DFT results

At the HSE06 hybrid DFT level, LaPtO3 (space group P21/c) shows a computed direct band gap of 2.52 eV. According to HSE06 hybrid DFT, Ba2HgO2I2 (space group No. 12) has a computed direct band gap of 4.62 eV. According to r2SCAN+rVV10, TlGa3P4 (space group No. 215) has a computed direct band gap of 1.26 eV. According to HSE06 hybrid DFT, Pb2InI5 (space group I4/mcm) has a computed direct band gap of 2.45 eV. At the HSE06 hybrid DFT level, aluminum metaborate (space group No. 186) shows a computed direct band gap of 9.18 eV. According to HSE06 hybrid DFT, rhombohedral TmOF (remark: 4f levels left out) has a computed direct band gap of 7.03 eV. According to r2SCAN meta-GGA, gadolinium cuprate (space group No. 64) has a computed direct band gap of 1.09 eV. At the HSE06 hybrid DFT level, TlBi2CuTe4 (space group Cmc21) shows a computed direct band gap of 0.94 eV. According to r2SCAN meta-GGA, Cs2Li4IrO6 (space group No. 164) has a computed direct band gap of 1.19 eV. At the HSE06 hybrid DFT level, orthorhombic cesium strontium chloride (space group No. 62) shows a computed direct band gap of 6.81 eV. According to rev-vdW-DF2, Tb2O2BrCl (space group No. 129) (remark: 4f levels left out) has a computed direct band gap of 4.51 eV. At the r2SCAN meta-GGA level, Sr2CoGa2O7 (space group No. 113) shows a computed direct band gap of 1.24 eV. At the HSE06 hybrid DFT level, potassium superoxide (space group No. 71) shows a computed direct band gap of 2.64 eV and a mass per unit volume of 2.21 g/cm^3. Experimentally, KO2 (I4/mmm) has a density of 2.16 g/cm³ (298 K). According to HSE06 hybrid DFT, Cs2RbCeCl6 (space group No. 225) has a computed direct band gap of 4.50 eV. According to r2SCAN meta-GGA, K2Cd(N3)4 (space group No. 81) has a computed direct band gap of 3.73 eV. According to r2SCAN meta-GGA, strontium magnesium pyrophosphate (space group No. 14) has a computed direct band gap of 6.26 eV. At the r2SCAN+U level, Ag3CrO4 (space group No. 38) shows a computed direct band gap of 0.28 eV. According to HSE06 hybrid DFT, Cs3Sn2Br7 (space group I4/mmm) has a computed direct band gap of 1.30 eV. According to HSE06 hybrid DFT, hexagonal La2O3 (space group P-3m1) has a computed direct band gap of 5.41 eV. Experiment gives La2O3 (C-form, Ia-3) an optical gap of 5.6 eV (film, onset of strong absorption, UV absorption edge). According to r2SCAN+U, BaCoIO6 (space group C2/m) has a computed direct band gap of 1.12 eV. According to HSE06 hybrid DFT, RbSbO2 (space group No. 15) has a computed direct band gap of 3.14 eV. At the r2SCAN meta-GGA level, Rb2NaMoF6 (space group Fm-3m) shows a computed direct band gap of 3.14 eV. At the HSE06 hybrid DFT level, ZnIn2SnN4 (space group No. 6) shows a computed direct band gap of 0.21 eV. According to r2SCAN meta-GGA, marcasite FeTe2 (space group Pnnm) (no spin) has a computed direct band gap of 0.90 eV. According to HSE06 hybrid DFT, CsLiIn (space group I-42m) has a computed direct band gap of 0.90 eV. According to DFT (PBE), cubic SrTiO3 (space group Pm-3m) (no spin) has a computed direct band gap of 2.20 eV. As measured, SrTiO3 (perovskite, Pm-3m) has a smallest direct gap of 3.75 eV (ellipsometry). According to HSE06 hybrid DFT, sodium perrhenate (space group No. 63) has a computed direct band gap of 5.94 eV. At the HSE06 hybrid DFT level, ScCr(BO3)2 (space group No. 148) shows a computed direct band gap of 4.79 eV. At the HSEsol level, Li2ZnGeSe4 (space group No. 7) shows a computed direct band gap of 2.98 eV, a mass per unit volume of 4.25 g/cm^3 and a formation energy with respect to competing phases of -20 meV per atom. Measurements on Li2ZnGeSe4 (Pc) find a band gap of 2.5 eV (powder, diffuse reflectance) and a density of 4.193 g/cm³ (monoclinic, calculated from X-ray cell). According to HSE06 hybrid DFT, manganese selenide (space group No. 186) has a computed direct band gap of 3.37 eV. In experiments on MnSe (P63mc), the band gap is 3.5 eV (nanostructure, optical gap). At the r2SCAN+rVV10 level, NaTlHg2F6 (space group No. 146) shows a computed direct band gap of 2.39 eV. At the r2SCAN meta-GGA level, potassium cyanamide (space group No. 12) shows a computed direct band gap of 3.87 eV.